DFT results

compound	symmetry	system	functional	remark	result	measured
ReV2	I4/mmm	-	LDA	-	modulus of elasticity in shear 133 GPa; elastic modulus 345 GPa	-
Sn8CuSrBa6O24	Cmcm	-	r²SCANh	-	ρ 6.92 g/cm3; energy above the convex hull of competing phases 39 meV atom⁻¹	-
InSbO3	Pnma	-	HSE06+D3	-	calculated band gap Eg 3.26 eV	-
hexagonal Al2CaO4	-	-	r2SCAN	-	ΔEf -3.31 eV/atom	Al2CaO4 (amorphous): formation enthalpy = -545 kcal/mol, or -3.38 eV/atom (298 K, glass)
PdAgO2	I4_1/amd	-	r2SCAN	-	cell volume per atom 13.5 Å³/atom	-
NiRh3	Cmcm	-	r2SCAN	-	net magnetization 0.78 Bohr magnetons per atom	-
Ba3Sr2O8F2	C2/m	-	r2SCAN	-	net magnetization 0.00 Bohr magnetons per atom	-
CaMg2F6	C2/m	(10-1) surface	r2SCAN	-	valence band maximum below the vacuum level 8.66 eV	-
YPd6Sn	Fm-3m	-	r2SCAN	-	ρ 10.60 g/cm3; energy above the convex hull of competing phases 10 meV atom⁻¹; cohesive energy 4.67 eV/atom; density of states at the Fermi level 0.20 per eV per atom	-
VSb2	I4/mcm	no spin	r2SCAN	-	cell volume per atom 20.1 Å³/atom	VSb2 (I4/mcm): volume = 20.18 Å³/atom (293 K, diffraction)
NiPtSi2	Pmn21	-	r2SCAN	-	ΔEf -0.57 eV/atom	-
Pd8As	Cmmm	-	r2SCAN	-	ΔEf -0.17 eV/atom	-
TaS5	P2_1/m	-	r²SCAN+D4	-	cell volume per atom 21.6 Å³/atom	-
Pd3BaO7	R-3	-	r²SCAN+rVV10	-	net magnetization 0.00 Bohr magnetons per atom	-
SnBeAsP	I2_12_12_1	-	r²SCAN+rVV10	-	cell volume per atom 20.8 Å³/atom	-
NbTiO4	Pc	-	SCAN	-	maximum local magnetic moment 0.37 Bohr magnetons; magnetization 0.19 T; abs(P(EF)) 100 %; energetic preference for ferromagnetism over the lowest-lying alternative ordering 10 meV per magnetic atom	-
HgBe7Te8	P-42m	As on Te's site	the study of a defect (r²SCAN, against HSE06's band edges)	-	E_f(defect) at EF = (EV + EC)/2 for the most favorable chemical potentials 0.09 eV	-
Sr2CaAl2As2P2	C2/c	-	r2SCAN	-	ρ 3.57 g/cm3; energy above the convex hull of competing phases -16 meV atom⁻¹; cohesive energy 4.03 eV/atom	-
Bi2Rh2Ba	P2_1/m	(10-3) facet	r²SCAN+rVV10	-	vacuum work function 3.70 eV	-
Hg2Cs4Br3	P4/mmm	-	r²SCAN+rVV10	-	modulus of elasticity in shear 9 GPa; elastic modulus 23 GPa	-
ordered Mg0.25Zn0.75Te0.25S0.75	Cmc2_1	-	r²SCAN+rVV10	-	ρ 4.15 g/cm3; energy above the convex hull of competing phases 44 meV atom⁻¹; cohesive energy 3.33 eV/atom	-
Zn24Ir24B	Pm	-	r2SCAN	-	net magnetization 0.00 Bohr magnetons per atom	-
SnTeO4F2	P-42_1m	no spin	r²SCAN+rVV10	-	cell volume per atom 12.3 Å³/atom	-
CdSe3I2	P-3	(2-1-12) facet	r2SCAN	perhaps lowered by a distortion	surface energy σ 0.09 J/m^2	-